Simulation summary

Crystal, Space group, Case, experiment, Method, Remark, Result
HfSn3S6Se2, R-3m, -, -, GGA-PBEsol, doubtful, hole conductivity effective mass (directional harmonic mean) 0.808 m₀
Ga2S2Te, I41md, +0.75% isotropic strain within the (110) plane, -, GGA-PBEsol, without LO-TO splitting, highest phonon wavenumber at q = 0 (without LO–TO splitting) 373 cm-1
Mg2Cd2Hg2TeS5, C2, uniaxially strained by +3% along [010], -, HISS, -, atomic volume 26 Å^3/atom
SrCdBiF, P4/nmm, +1% uniaxial strain along [110], -, DSH, -, theoretical band gap Eg 1.0 eV
KHS, P21/m, -1.2% isotropic strain within the (001) plane, -, GGA-PBEsol, -, static dielectric constant ε0 6
InGa4AlSb6, P3m1, -, -, SOGGA, -, theoretical band gap Eg 0.0 eV
HfZrNiS4, Cm, "+2% biaxial strain in (001), no Poisson relaxation", -, GGA-PBEsol, without LO-TO splitting, highest phonon wavenumber at q = 0 (without LO–TO splitting) 373 cm-1
MgPt2Al, I4/mmm, -, -, MACE-MPA-0 (machine-learned potential), without LO-TO splitting, highest phonon wavenumber at q = 0 (without LO–TO splitting) 317 cm-1
HfSc3Co2, Fmm2, -, -, HSEsol, -, density of states within about 0.2 eV of the Fermi energy 0.666 states/eV per atom
Ca3In6Bi2Sb, C2/m, -, -, DFT-LDA, -, atomic volume 26 Å^3/atom
Rb3Li2I5, Immm, -, -, r²SCAN, doubtful: the cell's symmetry or starting geometry may have kept it from a lower structure, atomic volume 39 Å^3/atom
Ti6N, P-31m, +0.5% isotropic strain within the (0001) plane, -, GGA-PBEsol, -, theoretical band gap Eg 0.0 eV
ZrTiPt, Imma, -, -, DFT-LDA, doubtful: it includes the strain energy of another functional's geometry, formation energy from the elements -0.8 eV atom⁻¹
TiMg, P4/nmm, -, -, revTPSS, -, atomic volume 19 Å^3/atom
SrHgSi, P63/mmc, "+2.4% uniaxial strain along [0001], other dimensions held", -, r²SCAN, -, avg. NN distance rNN 2.883 angstrom; d_min(Hg–first shell) 2.591 angstrom; longest Hg–neighbour distance in the first coordination sphere 2.591 angstrom
LaIn4AgS8, R3m, -, -, GGA-PBEsol, -, incompressibility 65 GPa
α-PbO2-type GeO2, -, -, "GeO2 (rutile, P42/mnm): band gap = 4.68 eV", HSE, -, theoretical band gap Eg 4.1 eV
β-TeO3, -, +0.8% isotropic strain within the (10-10) plane, -, rMS-RPBEl, -, "E(ε) − E(0) 0.991 meV atom⁻¹; average in-plane normal stress (+ tensile, − compressive) 2.034 GPa"
BaSrOsH6, F-43m, -, -, GGA-PBEsol, -, theoretical band gap Eg 2.1 eV
LaYSc2Au4Ga4, C2/m, -, -, PET-OMAD-S (machine-learned potential), -, formation energy from the elements -0.8 eV atom⁻¹
ZnSe, -, uniaxially strained by -3% along [111], unstrained ZnSe (F-43m): volume = 22.76 Å³/atom (diffraction), r²SCAN, -, atomic volume 22 Å^3/atom
Mn5Hg3S8, P3m1, -, -, HSE, not the ground state, maximum local spin moment 4.542 Bohr magnetons
Mg2LaAgF8, I4/mmm, -, -, TASK, -, electron effective mass m* 0.75 m₀
Ta2MoCr, Fm-3m, -, -, r²SCAN, -, theoretical band gap Eg 0.0 eV
MgSc2C, R-3m, -, -, GGA-PBEsol, -, single-crystal elastic constant C13 16.91 GPa; single-crystal elastic constant C33 123.0 GPa; single-crystal elastic constant C44 23.55 GPa; intraband plasma frequency ωp (isotropic average) 3.164 eV; in-plane Drude plasma frequency 3.812 eV; c-axis Drude plasma frequency 0.991 eV
NbZrW, Imma, in the NbVW lattice, -, GGA-PBEsol, -, electron-phonon resistivity at 300 K 30 micro-ohm cm
SrLuAuS3, Cmcm, -, -, PBEsol+D3, -, atomic volume 21 Å^3/atom
InAl3SbAs3, P3m1, +3% isotropic strain within the (10-10) plane, -, optB88-vdW, -, atomic volume 28 Å^3/atom
LiMgTlF4, I4mm, -, -, GGA-PBEsol, -, single-crystal elastic constant C44 -0.88 GPa
BeZnSe2, R3m, +2% uniaxial strain along [0001], -, GGA-PBEsol, -, atomic volume 20 Å^3/atom
HfTiS4, C2/c, in the HfZrS4 lattice, -, HSE, -, theoretical direct band gap 1.549 eV
TaNb2Ti2N5, P3m1, -, -, GGA-PBEsol, -, density of states within about 0.2 eV of the Fermi energy 0.491 states/eV per atom; polycrystalline shear modulus in the Voigt-Reuss-Hill approximation 201.2 GPa; Young's modulus (Voigt–Reuss–Hill average) 497.3 GPa; single-crystal elastic constant C11 584.1 GPa; single-crystal elastic constant C12 187.6 GPa; single-crystal elastic constant C13 123.8 GPa